First-principles data

Q: What does PBE give for a 2D sheet of SnGeSSe3 (remark: doubtful)?
A: The ionisation energy is 5.8 eV.

Q: What does HSE06@PBE give for a thin film exposing the (001) face of ZrSiO4 (about 8 Å thick)?
A: The ionisation energy is 8.7 eV.

Q: What does PBEsol give for the (001) surface of rock-salt SrS in Fm-3m (14.9 Å film)?
A: The ionisation energy is 4.6 eV.

Q: What does HSE06@PBE give for a sheet of Sb2Se2Te in R3m (3 layers) (remark: doubtful)?
A: The ionisation energy is 4.4 eV.

Task: estimate the HSEsol result for a (11-20) slab of MgZnO2 in R-3m (7.5 Å film).
Answer: ionisation energy 5.8 eV

Task: estimate the PBE result for a (100) slab of SnSiO4 in P-42_1m (6.8 Å film).
Answer: ionisation energy 7.7 eV

Task: estimate the HSEsol result for a (10-10) slab of Zn2SSe in P6_3mc (6.8 Å film).
Answer: ionisation energy 6.4 eV

Task: estimate the HSE06 result for a (001) slab of NaAsF6 in Fm-3m (8.1 Å film).
Answer: ionisation energy 11.7 eV

Q: What does revPBE+D3(BJ) give for a 2D sheet of SbAsI6 in R3 (2 layers) (remark: doubtful)?
A: The ionisation energy is 5.9 eV.

Task: estimate the HSE06@PBE result for a (010) slab of Al2B3P5 in Cm (6.8 Å film).
Answer: ionisation energy 5.9 eV

Q: What does PBE+D4 give for the (110) surface of HgZnO2 in Cmmm (6.1 Å film)?
A: The ionisation energy is 5.5 eV.

Task: estimate the PBEsol result for a (11-20) slab of YAlN2 in R-3m (4.8 Å film).
Answer: ionisation energy 3.3 eV

Q: What does PBEsol give for a (11-20) slab of Mg2ZnO3 in P-3m1 (7.5 Å film)?
A: The ionisation energy is 4.7 eV.

Q: What does PBEsol give for a (11-20) slab of BaCaF4 in R-3m (6.2 Å film)?
A: The ionisation energy is 6.2 eV.

Q: What does PBE0@PBE give for the (0001) surface of α-quartz GeO2 in P3221 (7.6 Å film)?
A: The ionisation energy is 10.0 eV.

Q: What does PBE0@PBE give for a sheet of orthorhombic GeS in Pnma (1 layer)?
A: The ionisation energy is 5.8 eV.
In the lab, GeS (orthorhombic layered, Pnma) shows an ionisation energy of 5.74 eV (XPS).

Q: What does RPBE give for a 2D sheet of Al4PN3?
A: The ionisation energy is 4.8 eV.

Task: estimate the r2SCAN result for a (100) slab of Ge3Si in C2/m (19.5 Å film, hydrogen-capped).
Answer: ionisation energy 4.5 eV

Q: What does PBE give for a (110) slab of zincblende SiGe in F-43m (11.9 Å film, hydrogen-capped)?
A: The ionisation energy is 4.5 eV.

Q: What does PBEsol+D3 give for a (110) slab of rocksalt BaSe (13.9 Å film)?
A: The ionisation energy is 3.9 eV.
When BaSe (cubic, Fm-3m) is measured, the ionisation energy is 4.7 eV (298 K, photoelectric threshold).

Task: estimate the WC result for a (11-20) slab of Ge3Sn in P3m1 (8.3 Å film, hydrogen-capped).
Answer: ionisation energy 4.6 eV

Task: estimate the r2SCAN+D3(BJ) result for a 2D sheet of InGaSSe in Cm (1 layer).
Answer: ionisation energy 6.2 eV

Task: estimate the HSE06@PBE result for a (001) slab of moganite (SiO2) in C2/c (10.3 Å film).
Answer: ionisation energy 8.1 eV
Experiment gives SiO2 (amorphous) an ionisation energy of 9.4 eV.

Q: What does PBEsol give for a 2D sheet of In2Ga2SeS3 (remark: doubtful)?
A: The ionisation energy is 6.2 eV.